Calculated properties

ScMnCl₅ [C2/c, monoclinic], spins up-down-up-down | HSEsol | total magnetic moment per atom: 0.00 Bohr magnetons per atom
ScNi5 [P6/mmm], +4.5% shear strain between [1-100] and [11-20] | r2SCAN+rVV10 | total magnetic moment per atom: 0.31 Bohr magnetons per atom
BaLaMn₂S₅ [P4/mmm, tetragonal], +0.75% biaxial strain in the (001) plane | PBEsol | total magnetic moment per atom: 0.95 Bohr magnetons per atom
Ti₂NbMoSe₈ [Cm, monoclinic], +0.5% biaxial strain in the (100) plane | rVV10 | total magnetic moment per atom: 0.08 Bohr magnetons per atom
Tl₂MnSiSe₄ [I-42m, tetragonal] | MS-B86bl | total magnetic moment per atom: 0.00 Bohr magnetons per atom
MnPdGa₂ [P4/mmm, tetragonal] | PBEsol (remark: not the ground state) | total magnetic moment per atom: 0.51 Bohr magnetons per atom
Fe₇InN₂ [Fm-3m, cubic], +1.5% biaxial strain in the (001) plane | PBEsol (remark: doubtful) | total magnetic moment per atom: 1.38 Bohr magnetons per atom
MnCo₂Ge [Fm-3m, cubic], -1% biaxial strain in the (111) plane | r2SCAN | total magnetic moment per atom: 1.25 Bohr magnetons per atom; vs measured: unstrained MnCo2Ge (Fm-3m): saturation moment per atom = 1.25 μB (polycrystal, 4.2 K, magnetisation at 70 kOe)
CsMnOsO₆ [P-31m, trigonal] | PBEsol | total magnetic moment per atom: 0.19 Bohr magnetons per atom
MgV₂O₅ [Cmcm, orthorhombic], at 12 GPa | HSE06 | total magnetic moment per atom: 0.25 Bohr magnetons per atom
ScPtCo₂ [P4/mmm, tetragonal], spins parallel | r2SCAN (remark: doubtful: it relaxed to a cell whose proportions differ from the given one's by over 8%) | total magnetic moment per atom: 0.71 Bohr magnetons per atom
CoNi4Al5 [P3m1] | LDA | total magnetic moment per atom: 0.10 Bohr magnetons per atom
Fe₃Sn [P6₃/mmc, hexagonal] | mBEEF | total magnetic moment per atom: 1.86 Bohr magnetons per atom; vs measured: saturation moment per atom = 1.7 μB (single crystal, 2 K, SQUID magnetometry)
PrCoC₂ [Cc, monoclinic] | HSE06 | total magnetic moment per atom: 0.50 Bohr magnetons per atom
CrMnO2F2 [Cmmm] | rVV10 | total magnetic moment per atom: 1.17 Bohr magnetons per atom
FeSn2 [Fddd] | LDA+SOC | total magnetic moment per atom: 0.57 Bohr magnetons per atom
D03 Fe₃Al, +2% biaxial strain in the (111) plane | HSE06 | total magnetic moment per atom: 1.98 Bohr magnetons per atom; vs measured: unstrained Fe3Al (Fm-3m): saturation moment per atom = 1.3 μB
Cu3Au-type VPt₃, at 3 GPa | LDA | total magnetic moment per atom: 0.32 Bohr magnetons per atom; vs measured: VPt3 (Pm-3m) at ambient pressure: saturation moment per atom = 0.025 μB (4.2 K, high-field magnetization to 150 kOe)
Mn₄NiC₂As [P-6m2, hexagonal] | HSE06 | total magnetic moment per atom: 1.40 Bohr magnetons per atom
CrCl₂ [Cmc2₁, orthorhombic] | B1WC (remark: not the ground state) | total magnetic moment per atom: 1.33 Bohr magnetons per atom
VOCl, ultrathin sheet, +1.2% biaxial strain in its plane | LDA | total magnetic moment per atom: 0.66 Bohr magnetons per atom
B2 PuS | vdW-DF-cx+SOC | total magnetic moment per atom: 2.69 Bohr magnetons per atom
Fe5Pb [P4/mmm] | PBEsol | total magnetic moment per atom: 2.05 Bohr magnetons per atom
Nb5CrMn4 [P4/mmm] | r2SCAN | total magnetic moment per atom: 0.07 Bohr magnetons per atom